Calculated properties

- ordered ScGa0.5Al0.5O3 [Cm], -1.5% [100] uniaxial strain: GGA-PBEsol electron effective mass 0.50 electron masses
- laurite (RuS2): GGA-PBE bulk modulus 173 GPa
- B1 Ru1 Zr1 [P-62m]: PET-MAD-S 1.6 (machine-learned potential) formation energy -0.77 eV per atom
- O9 Pb3 Sn1 Zr2 [Amm2], lattice fixed to that of Pb3Zr2TiO9: GGA-PBE electron effective mass 0.36 electron masses
- rock-salt PbTe: GGA-PBEsol computed smallest direct gap 0.757 eV; vs experimental value: smallest direct gap 0.32 eV (rocksalt, 300 K, direct)
- ceria (CeO2), -2% [110] uniaxial strain: PBE+D3(BJ) volume 13.4 Å³ per atom; vs experimental value: unstrained CeO2 (Fm-3m): volume 13.20 Å³/atom (diffraction)
- V4W4SnSi3 [P-43m]: GGA-PBE density of states within about 0.4 eV of the Fermi level 1.004 states/eV per atom, spin polarisation near the Fermi level -10.71 %, largest spin moment on one atom 1.125 μB
- Nb1 Se4 Sn1, ultrathin sheet: GGA-PBEsol formation energy -0.49 eV per atom
- ordered W0.5Mo0.5Se2 [Pmma], +2% (100) biaxial strain: PBE+D3(BJ) longest distance from W to its first shell of neighbours 2.547 Å, strain normal to the (100) plane -0.764 %
- O6 Ru1 Sr2 Zr1 [C2/m]: LDA (VWN) magnetic moment 0.20 μB per atom
- Ca2 O6 Se1 Te1 [Pm]: SevenNet-l3i5 (machine-learned potential) formation energy -1.87 eV per atom
- Al5 N6 Y1 [P-3m1], lattice fixed to that of YGa5N6: PBE0@PBE computed smallest direct gap 3.482 eV
- O9 Sr3 Ti2 Zr1 [P4/mmm], -3% (001) biaxial strain: PET-OMAD-S (machine-learned potential) energy relative to the unstrained cell 29.07 meV/atom, mean in-plane stress, positive in tension -13.11 GPa
- S4 Sn1 Ti1 [Pc], +1.2% (001) biaxial strain: LDA energy relative to the unstrained cell 1.723 meV/atom, mean in-plane stress, positive in tension 1.211 GPa
- Ga3 Pt2 [P-3m1]: PW91 computed band gap 0.00 eV
- CaCl2-type VO2 [Pnnm]: GGA-PBE density of states within about 0.4 eV of the Fermi level 0.533 states/eV per atom, spin polarisation near the Fermi level 91.36 %, largest spin moment on one atom 1.037 μB, energy relative to the Pnma structure -27.65 meV/atom
- C1 Hf1 N1 Nb1 [P3m1]: PW91 volume 11.6 Å³ per atom
- Au1 Br2 In1 [P3m1]: PET-MAD-S 1.6 (machine-learned potential) (remark: doubtful: it includes the strain energy of another functional's geometry) formation energy -0.38 eV per atom
- Cs1 O9 W3 [P6/mmm], [0001] axis strained by +1%, remaining dimensions unchanged: GGA-PBEsol mean distance to the nearest neighbour 2.031 Å, shortest distance from Cs to its first shell of neighbours 3.342 Å, longest distance from Cs to its first shell of neighbours 4.185 Å
- Ge1 Hf1 O4 [F-43m]: GGA-PBEsol shear modulus (Hill average) 17.95 GPa, Young's modulus (Hill average) 50.87 GPa, elastic constant C11 117.6 GPa, elastic constant C12 94.36 GPa, elastic constant C44 24.01 GPa, Poisson's ratio (Hill average) 0.417
- Co2 Cu1 Ni1 [Cm]: GGA-PBEsol mean distance from the Ni site to its 12 nearest neighbours 2.473 Å
- ordered Hf0.5Zr0.5 [P-6m2], -1% (0001) biaxial strain: LDA density of states within about 0.2 eV of the Fermi level 0.924 states/eV per atom, mean Fermi velocity 3.042 10⁵ m/s, energy relative to the unstrained cell 2.227 meV/atom, mean in-plane stress, positive in tension -1.936 GPa
- O4 Ta1 Y1 [Cmmm]: LDA (remark: doubtful: it includes the strain energy of another functional's geometry) formation energy -3.51 eV per atom; vs experimental value: O4 Ta1 Y1 (M' monoclinic, P2/c): formation enthalpy -3.571 eV/atom (powder, 298 K, oxide melt solution calorimetry with literature oxide enthalpies)
- Mg5 Se6 Zn1 [Cmmm]: GGA-PBEsol (remark: doubtful) electron effective mass 0.20 electron masses
- ordered W0.5Mo0.5Te1.25S0.25Se0.5 [Cm], -1.2% (100) biaxial strain: r²SCAN+rVV10 longest distance from Te to its first shell of neighbours 2.725 Å, strain normal to the (100) plane 0.611 %
- NaCl-type KBr, P = 4 GPa: r²SCAN hole mass (harmonic mean over directions) 1.119 m_e, melting point 1328 K; vs experimental value: KBr (Fm-3m) at ambient pressure: melting point 735 °C
- C1 Ge4 Si4 Sn1 [R3m]: LAK (remark: doubtful) density of states within about 0.2 eV of the Fermi level 0.044 states/eV per atom
- MgZnSi2As4 [I-4]: GGA-PBEsol volume 22.4 Å³ per atom
- monoclinic InSe [C2/m]: WC electron effective mass 0.20 electron masses; vs experimental value: InSe (phase not stated): electron mass 0.143 m_e
- Fe3 Li3 O8 Pd1 [R-3m], -1.6% (0001) biaxial strain: LDA magnetic moment 0.84 μB per atom
- Ca2 O6 Pb1 Sn1 [P4/mmm]: MACE-MPA-0 (machine-learned potential) (remark: without LO-TO splitting) highest zone-center phonon 724 cm⁻¹
- Se1 Te1 W1, ultrathin sheet: r²SCAN (remark: doubtful) electron affinity 4.08 eV